DFT results

At the PET-OMAD-S+D3(BJ) (machine-learned potential) level, ScTaO4 in P-4m2 (at 10 GPa) shows a mean atomic volume of 9.7 Å³/atom.
At the SevenNet-0 (machine-learned potential) level, IrCuAl2 in P3m1 shows a mean atomic volume of 14.4 Å³/atom.
According to GGA-PBE, ordered Cd0.5Zn0.5O in Cm, no. 8 (+1% [010] uniaxial strain) (remark: doubtful: the gap is so narrow that the bands may be crossed or inverted) has a computed direct band gap of 0.037 eV.
Experiment gives TiO2 (I41/amd) a band gap of 3.2 eV (anatase). At the HSE level, anatase titanium dioxide in I41/amd, no. 141 shows a computed band-gap energy of 3.57 eV.
According to GGA-PBE, W3MoSe8 in Pmm2 has a directionally averaged hole effective mass (harmonic mean) of 0.833 mₑ.
At the GGA-PBE level, Ge1 Hf2 O6 in C222, no. 21 shows a mean atomic volume of 22.6 Å³/atom.
At the HSE06@PBE level, ordered Zn2Ge0.5Si0.5O4 in I-4, no. 82 (+1.2% shear deformation between [001] and [100]) shows a computed band-gap energy of 4.24 eV.
At the PBE+D3(BJ) level, C3 Si1 in Imm2, no. 44 (uniaxial [100] strain of +3%, laterally clamped) (remark: doubtful) shows an electron effective mass of 0.42 mₑ.